DFT results

| Formula | Symmetry | Case | observed | Functional | Computed VBM–CBM gap [eV] |
|---|---|---|---|---|---|
| RhGe2 | I4/mcm | - | - | HSE06 | 0.00 |
| Rb2BiSbO4 | C2 | +1.5% [100] uniaxial strain | - | HSE06 | 3.00 |
| LaGa6Zn | P4/mmm | - | - | BEEF-vdW | 0.00 |
| Ti3Zn2Sn | P4/mmm | at the lattice parameters of Ti3Zn2Ga | - | HSEsol | 0.00 |
| cubic RbMgCl3 | - | +1% equibiaxial strain in (110), other strain components zero | - | r²SCAN+D4 | 5.11 |
| scheelite YNbO4 | - | +1.5% [001] uniaxial strain | unstrained YNbO4 (monoclinic fergusonite, C2/c): band gap 4.56 eV (powder, 300 K, diffuse reflectance) | DD-RSH-CAM+SOC | 6.80 |
| HfTaAg | P4/nmm | - | - | LAK | 0.00 |
| Ga3N2As | I-4m2 | - | - | HSE06 | 0.00 |
| RbScO2 | P63/mmc | at 3 GPa | - | HSE06 | 5.10 |
| BiAsSe3 | R3m | at a pressure of 3 GPa | - | HSE06+D3(BJ) | 0.39 |
| C49 HfGe2 | - | +1.5% equibiaxial strain in (001), other strain components zero | unstrained HfGe2 (Cmcm): band gap 0 eV (a metal, no gap) | HISS | 0.00 |
| RbLa2TlSe4 | P-6m2 | - | - | HSE06 | 2.67 |
| ordered GaAs0.8Sb0.2 | R3m | - | - | MS2 | 0.00 |
| SrAl2S4 | Cccm | at the lattice parameters of SrAl2Se4 | - | AM05 | 3.37 |
| NiB | P21/m | - | NiB (Cmcm): band gap 0 eV (metallic, no gap) | HSE06 | 0.00 |
| MoRu3Al2 | P4/mmm | on the lattice of MoRu3Si2 | - | HSE06 | 0.00 |
| Zr2Cu3 | P4/nmm | - | - | MS-PBEl | 0.00 |
| TiMo2B4 | Immm | - | - | HSEsol | 0.00 |
| NbCoNiAl | F-43m | at a pressure of 6 GPa | - | HSE06 | 0.00 |
| PdCuGa2 | P4/mmm | - | - | r²SCAN+D3(BJ)-ATM | 0.00 |
| Sr2SbSnP | P21/m | - | - | HISS | 1.01 |
| ordered ZnSi0.5Ge0.5N2 | Pc | - | - | r2SCAN | 3.17 |
| ordered Sn0.75Si0.25O2 | Cmmm | - | - | HISS+SOC | 4.80 |
| K2AuH5 | I4mm | - | - | HSE06 | 2.51 |